Computed values

CoNiAgCu (space group Pmm2) | EAM (force field) | incompressibility: 127 GPa
CrAu2 (space group Pnma) | r²SCAN (remark: not the ground state) | formation energy from the elements: -0.02 eV atom⁻¹
1T-NbSe2 (space group P-3m1), +1.5% shear strain between [0001] and [11-20] | r2SCAN+D3(BJ) | average DOS within approximately ±0.2 eV of the Fermi level: 0.591 states/eV per atom | Fermi-surface average of v_F: 4.617 10⁵ m/s | total energy per atom referenced to zero strain: 0.282 meV atom⁻¹ | shear stress τ: 0.275 GPa
Zr5Ta (space group P-62m) | HSE12s+SOC | average DOS within approximately ±0.2 eV of the Fermi level: 1.003 states/eV per atom
Ba2HfO4 (space group I4/mmm), (110) plane strained biaxially by +1%, remaining dimensions unchanged | GGA-PBEsol | mean nearest-neighbour (NN) spacing: 2.248 Å | distance from oxygen to the closest atom in its first coordination shell: 2.078 Å | longest O bond length in the first coordination shell: 2.099 Å
CsCl-type ScRh | RPA@PBEsol (remark: doubtful: it includes the strain energy of another functional's geometry) | formation energy from the elements: -1.03 eV atom⁻¹ [experiment: formation enthalpy -189 kJ/mol, or -0.979 eV/atom]
NbW3Se7Te (space group P3m1) | SCAN (remark: doubtful: it includes the strain energy of another functional's geometry) | formation energy from the elements: -0.53 eV atom⁻¹
W3S2Se4 (space group P3m1), +1.5% uniaxial strain along [11-20], other dimensions held | rev-vdW-DF2 | hole eff. mass (directional harmonic avg.): 0.902 m0 | total energy per atom referenced to zero strain: 2.642 meV atom⁻¹ | longitudinal stress in uniaxial tension (+) or compression (−): 2.853 GPa
Hf2Ti4AgSb (space group Pm) | SG4 | volume per atom: 18.0 Å³/atom
RuPtCu2Al2 (space group Fmm2), in the RuCoCu2Al2 lattice | r²SCAN | average DOS within approximately ±0.2 eV of the Fermi level: 0.706 states/eV per atom
In5P2As3 (space group I-4m2), -0.8% biaxial strain in the (110) plane | PET-OMat-S (machine-learned potential) | total energy per atom referenced to zero strain: 0.909 meV atom⁻¹ | average in-plane stress (tensile positive): -0.638 GPa
cinnabar-type cadmium(II) telluride | Stillinger-Weber (force field) | volume per atom: 32.5 Å³/atom [experiment: CdTe (F-43m): volume 34.01 Å³/atom (diffraction)]